DFT results

crystal; symmetry; case; functional; remark; result; lab value
Li₂MnSiO₄ (lithium manganese orthosilicate); Fmm2, no. 42; ε_biax = +1% in the (100) plane; PBE; -; highest spin magnetic moment among all atomic sites 4.749 μ_B; -
MnO (manganese monoxide); I4̄m2, no. 119; fixed CoO cell; PBE; -; highest spin magnetic moment among all atomic sites 3.910 μ_B; unstrained MnO (rock-salt, Fm-3m): ordered moment = 4.7 μB (for Mn)
CuH4CoO4; P-1; -; HSE06; -; highest spin magnetic moment among all atomic sites 2.740 μ_B; -
LiMn2Ge3; I41/amd; -; PBE; -; highest spin magnetic moment among all atomic sites 2.670 μ_B; -
α-NaO₂V; -; -; r2SCAN; not the ground state; highest spin magnetic moment among all atomic sites 1.834 μ_B; NaO2V (C2/m): ordered moment = 0.98 μB (powder, for V)
CdMnSe₂; Pm, no. 6; -; LDA; -; highest spin magnetic moment among all atomic sites 4.494 μ_B; -
CrF₇MgRb; Cmcm, no. 63; -; PBE+U; -; highest spin magnetic moment among all atomic sites 2.120 μ_B; -
AsFeMn; P6̄2m, no. 189; ε_biax = +1.5% in the (101̄0) plane; PBEsol; -; highest spin magnetic moment among all atomic sites 3.172 μ_B; unstrained AsFeMn (tetragonal, P4/nmm): ordered moment = 3.6 μB (for Mn, 290 K)
As₂CeIn₂; P3̄m1, no. 164; -; PW91; -; highest spin magnetic moment among all atomic sites 0.000 μ_B; -
BiMn₂O₆Sc; R3, no. 146; -2.4% (0001) biaxial strain, out-of-plane dimension fixed; LDA+U; -; "highest spin magnetic moment among all atomic sites 4.288 μ_B; strain energy Es 19.83 meV atom⁻¹; mean biaxial stress (tension positive) -11.97 GPa"; -
CoLa₄O₈Zn; Cmmm, no. 65; -; PBE+U; -; highest spin magnetic moment among all atomic sites 2.620 μ_B; -
spinel zinc thiochromite; -; in the ferromagnetic phase; PBE+U; -; highest spin magnetic moment among all atomic sites 2.972 μ_B; -
Ca2NiVO6; Fm-3m; -; PBE+U; -; highest spin magnetic moment among all atomic sites 1.540 μ_B; -
CoK₂NiO₄; P3̄m1, no. 164; -; PBEsol; -; highest spin magnetic moment among all atomic sites 0.770 μ_B; -
NiTe; P63/mmc; on the lattice of CrTe; HSE06; -; highest spin magnetic moment among all atomic sites 1.384 μ_B; -
Cs2NaGdF6; Fm-3m; -; PBE+U; -; highest spin magnetic moment among all atomic sites 6.830 μ_B; -
Co₂Nb₂NiO₈; C2/c, no. 15; -; r2SCAN; -; highest spin magnetic moment among all atomic sites 2.660 μ_B; -
Cr₃O₈P₂; P2₁/c, no. 14; -; r2SCAN; -; highest spin magnetic moment among all atomic sites 3.740 μ_B; -
CsCrI₃ (cesium chromium triiodide); P6₃/mmc, no. 194; -; PBEsol; -; highest spin magnetic moment among all atomic sites 3.612 μ_B; CsCrI3 (β, Pbcn): ordered moment = 3.16 μB (for Cr, 1.2 K, neutron diffraction)
CsNi₂O₃; C2/m, no. 12; -; r2SCAN; -; highest spin magnetic moment among all atomic sites 1.380 μ_B; -
B₄GdV; Pbam, no. 55; -; PBE+U; -; highest spin magnetic moment among all atomic sites 6.870 μ_B; -
CaF₇Na₂V; Imma, no. 74; -; PBE+U; -; highest spin magnetic moment among all atomic sites 1.890 μ_B; -
CrFe₄MgO₈; Imm2, no. 44; -; PBE+U; -; highest spin magnetic moment among all atomic sites 4.310 μ_B; -
Ag₂CrF₅; C2/c, no. 15; -; PBE+U; -; highest spin magnetic moment among all atomic sites 2.920 μ_B; -